compound	symmetry	system	functional	result	observed
B1 barium selenide	-	ε_[110] = -1%, uniaxial	DFT (PBEsol)	atomic volume 35.1 Å3/atom	unstrained BaSe (Fm-3m): volume = 35.94 Å³/atom (diffraction)
MgZn2O3	I4/mmm	-2.25% uniaxial strain along [001]	DFT (LDA)	directionally averaged hole effective mass (harmonic mean) 1.077 m_0; E(ε) − E(0) 3.311 meV/atom; uniaxial stress (tension positive) -5.112 GPa	-
sodium zinc antimonide (NaZnSb)	P4/nmm	2 GPa	PBE+D3(BJ)	atomic volume 22.2 Å3/atom	NaZnSb (P4/nmm) at ambient pressure: volume = 24.61 Å³/atom (diffraction)
TaNbGe	P3m1	-	rVV10	calculated band gap E_g 0.00 eV	-